Computed values

With optB88-vdW, we obtain for MgZn3Se2Te2 (Pmm2) a hole mass (harmonic mean over directions) of 0.264 m_e.

With DFT-r2SCAN, we obtain for La1 Ni3 Pd1 Pt1 (Imma) a formation energy of -0.47 eV per atom.

With DD-RSH-CAM, we obtain for Hg1 Pb1 Se2 Te2 Zn2 (P1) a calculated band gap of 1.42 eV.

Calculations on Cu7 Ni3 (C2/m) (+2% isotropic strain within the (010) plane) with DFT-r2SCAN yield a density of states within about 0.2 eV of the Fermi level of 0.580 states/eV per atom, an energy relative to the unstrained cell of 4.115 meV/atom and a mean in-plane stress, positive in tension of 2.685 GPa.

Calculations on Ag1 Cu1 I4 Mg1 (Ama2) with vdW-DF-cx (remark: doubtful: it includes the strain energy of another functional's geometry) yield an energy relative to the I-4 order of 5.977 meV/atom.

Calculations on CsCl-type CoSi (Pm-3m) (-1% uniaxial strain along [111]) with PET-OMat-S (machine-learned potential) yield a volume of 10.8 Å³ per atom.

Calculations on Cd6 S3 Se1 Te2 (Cm) with PET-MAD-S 1.6 (machine-learned potential) yield a bulk modulus of 48 GPa.

With PET-OMat-S (machine-learned potential), we obtain for Ga6 N1 P5 (P3m1) (+0.5% isotropic strain within the (0001) plane) a volume of 19.5 Å³ per atom.

With HLE17, we obtain for Al1 Au2 Ca1 (P6₃/mmc) (using the CaCu₂Al cell parameters) a density of states within about 0.2 eV of the Fermi level of 0.466 states/eV per atom.

With r²SCAN+SOC, we obtain for Ag1 Ir6 Ni1 (P4/mmm) a density of states within about 0.2 eV of the Fermi level of 1.035 states/eV per atom, a largest spin moment on one atom of 0.958 μB and a largest orbital moment on one atom, in size of 0.132 μB.

With PBEsol+DMFT, we obtain for Sc3TiSn2N2 (P3m1) a largest lasting moment of a d shell in the paramagnet of 0.154 μB, a largest instantaneous moment of a d shell of 1.574 μB and a mass enhancement of the quasiparticles of 1.097.

With DFT-HSE06, we obtain for PbMn2Cl6 (P-31m) (-2% uniaxial strain along [0001]) a net magnetic moment of 1.11 μB per atom.

Calculations on Cu1 Ga2 Zn1 (Cmcm) with DFT-PBEsol yield an elastic Debye temperature of 249.9 K.

With HISS, we obtain for Nb3Cr8Zn (P3m1) a calculated band gap of 0.00 eV.

With r²SCAN+D3(BJ), we obtain for C1 N6 O1 (Pnma) (P = 3 GPa) an onset of strong absorption (10 per μm) of 3.876 eV, a reflectance at 589 nm of 12.92 %, a refractive index at 589 nm of 2.122, an extinction coefficient at 589 nm of 0.000, a refractive index at 193 nm of 2.008 and an extinction coefficient at 193 nm of 0.552.

Calculations on Sn3 U1 (P4/mmm) with DFT-PBEsol yield a volume of 23.6 Å³ per atom. Experiment gives Sn3 U1 (Pm-3m) a volume of 24.38 Å³/atom (diffraction).